Calculated properties

* chalcopyrite silver aluminium diselenide (110), thickness t = 4.3 Å: r2SCAN ionization potential 6.4 eV
* CaAl2Si2-type BaCd2As2 in P-3m1: HSE06@PBE calculated band gap E<sub>g</sub> 0.8 eV; vs experimental value: band gap 0.73 eV (powder, photoluminescence)
* tetragonal iridium(IV) oxide (IrO<sub>2</sub>) in P4<sub>2</sub>/mnm, (001) surface plane, thickness t = 4.7 Å: LDA surface formation energy 3.5 J m-2
* hexagonal Ge3 N8 Si3 in P-6, aluminum on the silicon site, 1/6 substitution: LDA (remark: doubtful: the moment doesn't fit the electron count, so bands are partly filled on this k-mesh) total spin magnetic moment of the cell 0.777 μ_B, maximum spin magnetic moment on a single atom 0.175 μ_B
* NbMn in Cmmm: PBEsol lowest q = 0 optical phonon frequency ν<sub>opt</sub> (minus sign if imaginary) 192.7 cm⁻¹
* trigonal Hf1 S4 Ti1 in P-3m1, antimony on the hafnium site, x_Sb = 25%: PBE+D3(BJ) lattice constant a 3.524 angstrom, c-axis length 11.26 angstrom, doped-site bond distance d<sub>avg</sub>, averaged over the 6 nearest neighbours 2.570 angstrom, volume change per atom 1.664 %
* rhombohedral Ge4 Si3 Sn1 in R3m, neutral germanium-site vacancy (site 2 of 4), 32-atom simulation cell: PBE (remark: doubtful) DOS near E<sub>F</sub> (about ±0.4 eV) 0.184 states/eV per atom
* hexagonal tungsten(IV) selenide (WSe<sub>2</sub>) in P6<sub>3</sub>/mmc, neutral tungsten-site vacancy, W-rich chemical potentials, 24 atoms per supercell, biaxial ε<sub>∥</sub> = -1.2% in (0001): MACE-MPA-0+D3(BJ) (machine-learned potential) defect formation enthalpy ΔH<sub>f</sub> 3.0 eV
* rhombohedral Bi1 Se1 Te1 Tl1 (11-20) in R3m, thickness t = 4.4 Å: PBE0@PBE ionization potential 5.4 eV
* GaAl2P3 in I-4m2, (100) surface, 3.9 Å film: HSE06@PBE calculated band gap E<sub>g</sub> 2.9 eV
* zinc orthosilicate phase II, neutral hydrogen interstitial, 28-atom simulation cell: PBEsol (remark: doubtful) total spin magnetic moment of the cell 0.265 μ_B, maximum spin magnetic moment on a single atom 0.004 μ_B
* tetragonal Mg1 O5 Zn4 in I-4, neutral native oxygen interstitial, 30-atom simulation cell: PBE calculated widest DOS gap near the Fermi level E<sub>F</sub> 1.452 eV, calculated energy separation between the highest filled and lowest empty states 1.452 eV; vs experimental value: Zn0.8Mg0.2O (alloy, wurtzite, P63mc): optical gap 3.75 eV (film, 300 K, nominal composition, Mg fraction 0.1725 by EDX, Tauc plot of absorption)
* hexagonal As1 Hg1 K1 in P6<sub>3</sub>/mmc: HSE06 calculated energy separation between the highest filled and lowest empty states 0.057 eV
* corundum divanadium trioxide (0001), thickness t = 7.1 Å: PBEsol (remark: doubtful) DOS near E<sub>F</sub> (about ±0.2 eV) 0.571 states/eV per atom, spin polarization P close to the Fermi level 5.88 %, maximum spin magnetic moment on a single atom 1.239 μ_B
* rhombohedral K1 S2 Y1 in R-3m: PBE calculated widest DOS gap near the Fermi level E<sub>F</sub> 2.356 eV, calculated energy separation between the highest filled and lowest empty states 2.356 eV; vs experimental value: K1 S2 Y1 (R-3m): band gap 4.01 eV (doped, band edge in photoluminescence excitation)
* TiO2(B) in C2/m, (110) surface, 10.7 Å film: PBE surface formation energy 0.6 J m-2; vs experimental value: TiO2 (rutile, P42/mnm): mean surface energy 2.2 J/m² (calorimetry)